Computed values

1. Pb4As2O (I4mm), on the lattice of Ba4As2O: evGW0@r2SCAN calculated band gap 0.3 eV
2. YRu4Sn6 (I-42m): MS-B86bl (remark: doubtful: it includes the strain energy of another functional's geometry) formation energy -0.4 eV per atom
3. C7H8Cl2O4 (C2), at 4 GPa: r2SCAN+D3(BJ) volume 9 Å³ per atom; vs experiment: C7H8Cl2O4 (C2) at ambient pressure: volume 11.42 Å³/atom (100 K, diffraction)
4. Zr5Cu3 (P4/mmm), +1.5% biaxial strain in the (001) plane: LAK calculated band gap 0.0 eV
5. MgBe3Se4 (P-43m), +1.5% biaxial strain in the (001) plane: HSE06+BSE n at 589 nm including e–h interaction 2.585
6. CuGaTe2 (copper gallium telluride) (Pm), +1.6% biaxial strain in the (001) plane: HSE06+D3(BJ) calculated band gap 0.5 eV; vs experiment: unstrained CuGaTe2 (chalcopyrite, I-42d): band gap 1.23 eV
7. LaTaN2O (Fmmm), +1.5% uniaxial strain along [100]: SevenNet-l3i5 (machine-learned potential) volume 13 Å³ per atom
8. InAlS3 (R3c), -1% biaxial strain in the (0001) plane: PBEsol lowest zone-centre optic mode frequency (negative when imaginary) 85.95 cm^-1, mean high-frequency relative permittivity 8.263, n_∞ (orientational average) 2.874
9. ZrMoSi (Pnma): PBEsol average DOS within approximately ±0.4 eV of the Fermi level 0.473 states/eV per atom
10. body-centered cubic silicon (Im-3m): MS2 average DOS within approximately ±0.2 eV of the Fermi level 0.438 states/eV per atom, average Fermi velocity 18.69 10⁵ m/s
11. Fe6CoPt2Ni (P4mm): SevenNet-l3i5 (machine-learned potential) elastic stiffness constant C44 77.85 GPa, ν (Hill average) 0.372, polycrystalline P-wave velocity 4.621 km/s, isotropic aggregate V_S 2.088 km/s, θ_D from elastic constants 301.0 K
12. InCu5 (P-3m1): PBEsol average DOS within approximately ±0.2 eV of the Fermi level 0.281 states/eV per atom
13. Ru5Co2Ni5 (C2/m), on the lattice of Fe5Co2Ni5: PBEsol average nearest-neighbour interatomic distance 2.424 Å, average of the 12 shortest interatomic distances from the Ru site 2.483 Å
14. Ti2Ta2Se7Te (Pm): LDA average DOS within approximately ±0.4 eV of the Fermi level 0.471 states/eV per atom
15. TiRhP (Pnma): PBEsol (remark: without LO-TO splitting) highest Γ-point phonon frequency 442 cm^-1
16. Ag2Sb2MnTe6 (C2/m): r2SCAN density ρ 6.691 g/cc, average nearest-neighbour interatomic distance 2.892 Å, cell parameter a 7.333 Å, unit-cell parameter b 12.52 Å, c 7.393 Å, cell angle beta (conventional cell) 110.7 degrees
17. ZnTiO3 (zinc metatitanate) (I4/mcm): GLLB-SC (remark: doubtful) harmonic mean of the directional hole effective masses 1.431 m₀
18. Ba2IrCuO6 (I4/m), +3% biaxial strain in the (100) plane: PBEsol average in-plane stress (tensile positive) 5.454 GPa
19. Y3RuSn3Ge2 (P-62m): optB88-vdW volume 23 Å³ per atom
20. Ge3Sn8C (P3m1), +3% biaxial strain in the (0001) plane: r2SCAN average DOS within approximately ±0.4 eV of the Fermi level 0.153 states/eV per atom, ΔE vs. the undeformed cell 15.61 meV per atom, average in-plane stress (tensile positive) 2.854 GPa
21. In3GaS4 (Cm), -1% biaxial strain in the (100) plane: HSE06+D3(BJ) calculated min. direct gap 1.963 eV
22. Sr2RuSe4 (I4/mmm): MACE-MPA-0 (machine-learned potential) G_VRH 10.53 GPa, Young's modulus E in the Hill approximation 29.53 GPa, elastic stiffness constant C11 72.81 GPa, elastic stiffness constant C12 49.87 GPa, elastic stiffness constant C13 31.00 GPa, elastic stiffness constant C33 83.26 GPa
23. Co2Ni2AgAl5 (P2/m), at 6 GPa: r2SCAN-L average DOS within approximately ±0.2 eV of the Fermi level 0.485 states/eV per atom
24. LaSiO (C2/m): r2SCAN formation energy -2.3 eV per atom